ZnBeO₂ in P3m1 | GGA-PBE | a 2.971 angstrom | lattice parameter c 5.013 angstrom | calculated density 4.609 g/cm³ | mean nearest-neighbour distance 1.733 angstrom
Cu₂CaSi₂ in I4/mmm, at 6 GPa | LDA | a 3.900 angstrom | lattice parameter c 9.602 angstrom | calculated density 5.079 g/cm³ | mean nearest-neighbour distance 2.445 angstrom | minimum first-shell coordination distance d_min of Ca 2.989 angstrom | longest Ca bond length in the first coordination shell 3.093 angstrom [measured: Cu2CaSi2 (I4/mmm) at ambient pressure: a = 4.04, c = 10 Å (diffraction)]
BaSeO4 in F-43m, at 2.5 GPa | GGA-PBEsol | a 7.459 angstrom | calculated density 4.487 g/cm³ | mean nearest-neighbour distance 1.894 angstrom | minimum first-shell coordination distance d_min of Ba 3.085 angstrom | longest Ba bond length in the first coordination shell 3.085 angstrom | change in cell volume -4.789 %
M'-TaYO₄, +2.4% biaxial strain in the (001) plane | GGA-PBEsol | a 5.227 angstrom | b-axis lattice constant 5.552 angstrom | lattice parameter c 5.205 angstrom | calculated density 7.391 g/cm³ | mean nearest-neighbour distance 1.985 angstrom | minimum first-shell coordination distance d_min of Y 2.257 angstrom [measured: TaYO4 (M' monoclinic, P2/c): density 7.55 g/cm³ (lightly doped phosphor); TaYO4 (P2/c): a = 5.109, c = 5.296 Å (powder, synchrotron X-ray diffraction, on the paper's own axes)]
CsRbSc2Se4 in C2/m, -0.5% uniaxial strain along [001] | GGA-PBE | a 16.40 angstrom | b-axis lattice constant 4.070 angstrom | lattice parameter c 6.999 angstrom | calculated density 4.480 g/cm³ | mean nearest-neighbour distance 2.936 angstrom | minimum first-shell coordination distance d_min of Se 2.753 angstrom
Mn₅La₂C₄ in Fmmm | GGA-PBE | a 4.981 angstrom | b-axis lattice constant 10.10 angstrom | lattice parameter c 10.42 angstrom
Mo2Te3S, sheet | GGA-PBEsol | a 3.400 angstrom | b-axis lattice constant 5.871 angstrom | mean nearest-neighbour distance 2.548 angstrom | distance between the outermost atomic planes 3.745 angstrom
Ga6Al2NP7 in Pm, -0.8% biaxial strain in the (100) plane | GGA-PBE | a 9.338 angstrom | b-axis lattice constant 3.787 angstrom | lattice parameter c 9.255 angstrom | calculated density 3.780 g/cm³ | mean nearest-neighbour distance 2.270 angstrom | minimum first-shell coordination distance d_min of P 2.333 angstrom